Computed values

HSE06 hybrid DFT predicts that monoclinic HfSnCl8 [P2] has a calculated smallest direct gap of 3.740 eV.
DFT (PBE) predicts that CdZnSe2 [P3m1] has a calculated smallest direct gap of 0.609 eV. Experiment gives CdZnSe2 (alloy, F-43m) a band gap of 2.1 eV (experimental value quoted from Adachi's 2009 compilation).